DFT results

We ran MACE-MPA-0 (machine-learned potential) on ZnP2 (Pna21, no. 33) and found that its G_Hill is 32.36 GPa, its E_VRH is 84.81 GPa, its Poisson's ratio from the Hill-averaged bulk and shear moduli is 0.310, its longitudinal sound velocity vl (polycrystalline) is 5.780 km/s, its vt (polycrystal) is 3.031 km/s and its Debye temperature from elastic constants is 371.8 K. Experiment gives ZnP2 (P43212) a shear modulus of 39.3 GPa (by ultrasound, on a single crystal). Experiment gives ZnP2 (α, P41212) a Debye temperature of 465 K.

When Na2Sc2Ti3SnO12 (R3, no. 146) is calculated with MACE-MPA-0 (machine-learned potential), the G_Hill is 61.07 GPa, the E_VRH is 157.6 GPa, the stiffness matrix element C11 is 243.2 GPa, the stiffness matrix element C12 is 105.0 GPa, the stiffness matrix element C13 is 63.43 GPa and the stiffness matrix element C33 is 192.7 GPa.

We ran MACE-MPA-0 (machine-learned potential) on CoNi2Zn (I4/mmm, no. 139) and found that its G_Hill is 71.57 GPa, its E_VRH is 188.6 GPa, its stiffness matrix element C11 is 222.4 GPa, its stiffness matrix element C12 is 121.8 GPa, its stiffness matrix element C13 is 158.1 GPa and its stiffness matrix element C33 is 253.2 GPa.

We ran EAM (force field) on TiTa5Pt2 (P-4m2, no. 115) and found that its G_Hill is 45.94 GPa, its E_VRH is 126.2 GPa, its stiffness matrix element C11 is 289.0 GPa, its stiffness matrix element C12 is 105.7 GPa, its stiffness matrix element C13 is 106.3 GPa and its stiffness matrix element C33 is 286.8 GPa.

When Zn5In2Te8 (I-4m2) is calculated with PET-OMAD-S+D3(BJ) (machine-learned potential), the G_Hill is 20.27 GPa, the E_VRH is 52.43 GPa, the stiffness matrix element C11 is 76.07 GPa, the stiffness matrix element C12 is 17.40 GPa, the stiffness matrix element C13 is 33.76 GPa and the stiffness matrix element C33 is 58.62 GPa.

We ran PET-OMat-S (machine-learned potential) on WPd7 (I4/mmm, no. 139) and found that its G_Hill is 69.14 GPa, its E_VRH is 183.6 GPa, its stiffness matrix element C11 is 243.7 GPa, its stiffness matrix element C12 is 143.5 GPa, its stiffness matrix element C13 is 148.2 GPa and its stiffness matrix element C33 is 231.9 GPa.

When MgHfAs (Fmmm, no. 69) is calculated with PET-OMat-S (machine-learned potential), the G_Hill is 32.80 GPa, the E_VRH is 85.15 GPa, the Poisson's ratio from the Hill-averaged bulk and shear moduli is 0.298, the longitudinal sound velocity vl (polycrystalline) is 3.881 km/s, the vt (polycrystal) is 2.082 km/s and the Debye temperature from elastic constants is 253.7 K.

When WCr5 (C2/m) is calculated with PET-OMat-S (machine-learned potential), the G_Hill is 114.5 GPa, the E_VRH is 293.9 GPa, the Poisson's ratio from the Hill-averaged bulk and shear moduli is 0.283, the longitudinal sound velocity vl (polycrystalline) is 6.186 km/s, the vt (polycrystal) is 3.404 km/s and the Debye temperature from elastic constants is 487.7 K.

We ran SevenNet-l3i5 (machine-learned potential) on Ta6AgAu3 (Amm2, no. 38) and found that its G_Hill is 37.72 GPa, its E_VRH is 105.5 GPa, its Γ-point frequency of the computational cell's topmost phonon branch is 162.5 cm^-1, its energy relative to the composition-weighted average of Ta3Ag2 and Ta3Au2 in their I4/mmm forms is -2.433 meV atom⁻¹, its Poisson's ratio from the Hill-averaged bulk and shear moduli is 0.399 and its longitudinal sound velocity vl (polycrystalline) is 3.697 km/s.

When La6ZnIn5 (Cmmm, no. 65) is calculated with PET-OMat-S (machine-learned potential), the G_Hill is 13.15 GPa, the E_VRH is 35.96 GPa, the Poisson's ratio from the Hill-averaged bulk and shear moduli is 0.367, the longitudinal sound velocity vl (polycrystalline) is 3.062 km/s, the vt (polycrystal) is 1.402 km/s and the Debye temperature from elastic constants is 150.6 K.

When Sr3Ga3Si2SbO14 (P321) is calculated with GGA-PBEsol, the G_Hill is 45.81 GPa, the E_VRH is 120.1 GPa, the stiffness matrix element C11 is 152.1 GPa and the stiffness matrix element C12 is 73.97 GPa.

When Ta3Nb2Mo (Cmmm, no. 65) is calculated with PET-OMAD-S (machine-learned potential), the G_Hill is 33.44 GPa, the E_VRH is 94.30 GPa, the Γ-point frequency of the computational cell's topmost phonon branch is 203.9 cm^-1, the energy relative to the composition-weighted average of Nb5Mo and Ta5Mo in their Cmmm forms is -14.50 meV atom⁻¹, the Poisson's ratio from the Hill-averaged bulk and shear moduli is 0.410 and the longitudinal sound velocity vl (polycrystalline) is 4.058 km/s.

When HfTa3Sb4 (R3, no. 146) is calculated with PET-OMat-S (machine-learned potential), the G_Hill is 54.19 GPa, the E_VRH is 142.9 GPa, the Γ-point frequency of the computational cell's topmost phonon branch is 205.4 cm^-1, the energy relative to the composition-weighted average of HfSb and TaSb in their P213 forms is -1.927 meV atom⁻¹, the Poisson's ratio from the Hill-averaged bulk and shear moduli is 0.319 and the longitudinal sound velocity vl (polycrystalline) is 4.098 km/s.

When As (P21/c, no. 14) is calculated with rVV10, the G_Hill is 13.60 GPa, the E_VRH is 35.58 GPa and the Poisson's ratio from the Hill-averaged bulk and shear moduli is 0.308. As measured, As (R-3m) has a Young's modulus of 75.8 GPa.

We ran PET-MAD-S 1.6 (machine-learned potential) on B4P2AsSb (Cm, no. 8) and found that its G_Hill is 123.7 GPa, its E_VRH is 287.9 GPa, its Poisson's ratio from the Hill-averaged bulk and shear moduli is 0.164, its Vickers hardness (empirical model) is 18.67 GPa, its longitudinal sound velocity vl (polycrystalline) is 8.169 km/s and its vt (polycrystal) is 5.179 km/s.

When Bi3Se3O (P63/m) is calculated with GGA-PBEsol, the G_Hill is 9.97 GPa, the E_VRH is 27.93 GPa, the stiffness matrix element C11 is 72.38 GPa, the stiffness matrix element C12 is 33.33 GPa, the stiffness matrix element C13 is 21.49 GPa and the stiffness matrix element C33 is 131.1 GPa.

We ran MACE-MPA-0 (machine-learned potential) on Ti3SiO8 (Immm, no. 71) and found that its G_Hill is 118.2 GPa, its E_VRH is 300.8 GPa, its Poisson's ratio from the Hill-averaged bulk and shear moduli is 0.272, its longitudinal sound velocity vl (polycrystalline) is 9.515 km/s, its vt (polycrystal) is 5.323 km/s and its Debye temperature from elastic constants is 820.5 K.

When ZrTiSn (I4/mmm) is calculated with PET-OMat-S (machine-learned potential), the G_Hill is 50.89 GPa, the E_VRH is 131.7 GPa, the stiffness matrix element C11 is 138.7 GPa, the stiffness matrix element C12 is 96.66 GPa, the stiffness matrix element C13 is 73.29 GPa and the stiffness matrix element C33 is 195.8 GPa.

When CoAl3 (P42/mnm) is calculated with EAM (force field), the G_Hill is 74.37 GPa, the E_VRH is 193.5 GPa, the stiffness matrix element C11 is 261.4 GPa, the stiffness matrix element C12 is 119.5 GPa, the stiffness matrix element C13 is 118.8 GPa and the stiffness matrix element C33 is 223.1 GPa.

We ran HSE06 on NbIrPb (F-43m, no. 216) and found that its G_Hill is 66.29 GPa, its E_VRH is 177.3 GPa, its stiffness matrix element C11 is 271.9 GPa, its stiffness matrix element C12 is 136.3 GPa, its stiffness matrix element C44 is 65.33 GPa and its Poisson's ratio from the Hill-averaged bulk and shear moduli is 0.337.

We ran SevenNet-l3i5 (machine-learned potential) on In3GaPSb3 (Cm, no. 8) and found that its G_Hill is 18.05 GPa, its E_VRH is 47.49 GPa, its Poisson's ratio from the Hill-averaged bulk and shear moduli is 0.316, its Vickers hardness (empirical model) is 2.725 GPa, its longitudinal sound velocity vl (polycrystalline) is 3.571 km/s and its vt (polycrystal) is 1.854 km/s.

We ran r²SCAN on Zr3Te2Se (R32, no. 155) and found that its G_Hill is 63.61 GPa, its E_VRH is 159.0 GPa, its energy relative to the composition-weighted average of ZrTe and ZrSe in their P-6m2 forms is 44.32 meV atom⁻¹, its Poisson's ratio from the Hill-averaged bulk and shear moduli is 0.250, its longitudinal sound velocity vl (polycrystalline) is 5.100 km/s and its vt (polycrystal) is 2.945 km/s.

We ran GGA-PBEsol on V4O2HF7 (P1, no. 1) and found that its G_Hill is 40.68 GPa, its E_VRH is 104.3 GPa, its Γ-point frequency of the computational cell's topmost phonon branch is 1559 cm^-1, its largest local magnetic moment (spin contribution) is 1.557 Bohr magnetons, its Poisson's ratio from the Hill-averaged bulk and shear moduli is 0.282 and its longitudinal sound velocity vl (polycrystalline) is 5.897 km/s.

When Ho2SbO2 (I4/mmm, no. 139) is calculated with MACE-MPA-0 (machine-learned potential), the G_Hill is 29.27 GPa, the E_VRH is 78.77 GPa, the stiffness matrix element C11 is 150.6 GPa, the stiffness matrix element C12 is 92.07 GPa, the stiffness matrix element C13 is 48.57 GPa and the stiffness matrix element C33 is 110.4 GPa.

We ran rVV10 on Cu2CrS4 (I-42m, no. 121) and found that its G_Hill is 19.51 GPa, its E_VRH is 49.23 GPa, its stiffness matrix element C11 is 109.3 GPa, its stiffness matrix element C12 is 19.87 GPa and its stiffness matrix element C13 is 15.22 GPa.

We ran PET-OMAD-S (machine-learned potential) on TaNb2Mo9 (Immm, no. 71) and found that its G_Hill is 82.65 GPa, its E_VRH is 222.1 GPa, its Γ-point frequency of the computational cell's topmost phonon branch is 253.6 cm^-1, its energy relative to the composition-weighted average of NbMo3 and TaMo3 in their Fm-3m forms is -0.562 meV atom⁻¹, its Poisson's ratio from the Hill-averaged bulk and shear moduli is 0.344 and its longitudinal sound velocity vl (polycrystalline) is 5.672 km/s.

When Pd13Sn2 (P-1) is calculated with PET-OMat-S (machine-learned potential), the G_Hill is 40.34 GPa, the E_VRH is 111.2 GPa, the Poisson's ratio from the Hill-averaged bulk and shear moduli is 0.379, the longitudinal sound velocity vl (polycrystalline) is 4.273 km/s, the vt (polycrystal) is 1.889 km/s and the Debye temperature from elastic constants is 252.6 K.

We ran SevenNet-l3i5 (machine-learned potential) on Ni2Co3Ru5 (Amm2, no. 38) and found that its G_Hill is 80.88 GPa, its E_VRH is 219.2 GPa, its Γ-point frequency of the computational cell's topmost phonon branch is 299.3 cm^-1, its energy relative to the composition-weighted average of NiRu4 and NiCo4 in their I4/mmm forms is 43.42 meV atom⁻¹, its Poisson's ratio from the Hill-averaged bulk and shear moduli is 0.355 and its longitudinal sound velocity vl (polycrystalline) is 5.839 km/s.

We ran PET-OMAD-S (machine-learned potential) on Y2PtSi (P21/m, no. 11) and found that its G_Hill is 40.42 GPa, its E_VRH is 106.0 GPa, its Poisson's ratio from the Hill-averaged bulk and shear moduli is 0.311, its longitudinal sound velocity vl (polycrystalline) is 4.388 km/s, its vt (polycrystal) is 2.298 km/s and its Debye temperature from elastic constants is 274.1 K.

We ran MACE-MPA-0 (machine-learned potential) on Sc5TiAs6 (C2/m, no. 12) and found that its G_Hill is 58.84 GPa, its E_VRH is 143.6 GPa, its Poisson's ratio from the Hill-averaged bulk and shear moduli is 0.221, its longitudinal sound velocity vl (polycrystalline) is 5.728 km/s, its vt (polycrystal) is 3.430 km/s and its Debye temperature from elastic constants is 416.4 K.

We ran PET-MAD-S 1.6 (machine-learned potential) on Ta2Pt (I4/mcm, no. 140) and found that its G_Hill is 68.88 GPa, its E_VRH is 186.7 GPa, its stiffness matrix element C11 is 305.4 GPa, its stiffness matrix element C12 is 181.0 GPa, its stiffness matrix element C13 is 138.9 GPa and its stiffness matrix element C33 is 416.5 GPa.

We ran r²SCAN on CdHg6SeS6 (Imm2, no. 44) and found that its G_Hill is 14.65 GPa, its E_VRH is 40.49 GPa, its Poisson's ratio from the Hill-averaged bulk and shear moduli is 0.382, its longitudinal sound velocity vl (polycrystalline) is 3.280 km/s, its vt (polycrystal) is 1.434 km/s and its Debye temperature from elastic constants is 161.8 K.